| Crystal | Space group | System | Method | Remark | Result | expt. |
|---|---|---|---|---|---|---|
| ZrTaRu | I4mm | - | PBEsol+DMFT | - | largest persistent d-electron local moment in the paramagnet 0.060 μB; max. d-shell μ_inst 1.486 μB; quasiparticle mass enhancement 1.051 | - |
| SrCa3TeS3 | Amm2, orthorhombic | - | PET-MAD-S 1.6 (machine-learned potential) | - | enthalpy of formation -2.30 eV per atom | - |
| Sr2CuO3 | Immm, orthorhombic | - | LDA | - | volume per atom 13.8 Å3/atom | volume = 14.54 Å³/atom (diffraction) |
| Ti4CuInN2 | P-6m2, hexagonal | - | rev-vdW-DF2 | doubtful: it includes the strain energy of another functional's geometry | enthalpy of formation -1.11 eV per atom | - |
| Cs2AuI | Cmcm | - | WC | - | directionally averaged hole effective mass (harmonic mean) 0.683 m_e | - |
| Cu2ZnSnSe3Te | Cm, monoclinic | (001) in-plane biaxial strain of +1.2% | HSE06 | doubtful | calculated band gap Eg 0.56 eV | - |
| Ag4NiAu | P4/mmm, tetragonal | - | GAM | - | density of states N(E) averaged over approximately EF ± 0.2 eV 0.509 states/eV per atom | - |
| Li3NbO4 | I4/mmm, tetragonal | - | LDA | doubtful: it includes the strain energy of another functional's geometry | enthalpy of formation -2.67 eV per atom | - |
| ZnBeSi2As4 | I-4, tetragonal | - | PBEsol | - | lowest optical-branch frequency at the BZ center (negative for an imaginary mode) 91.44 1/cm | - |
| Cd2SnPbPSb3 | P1 | - | LDA | without LO-TO splitting | top zone-centre optical mode 302 1/cm | - |
| ordered Sn0.5Si0.5P | I-42d, tetragonal | - | PET-OMAD-S (machine-learned potential) | - | lowest optical-branch frequency at the BZ center (negative for an imaginary mode) 55.43 1/cm | - |
| NbRuAs | F-43m, cubic | - | AK13 | - | average high-frequency dielectric constant 21.20; directionally averaged long-wavelength refractive index 4.604; double refraction (ne − no) 0.000 | - |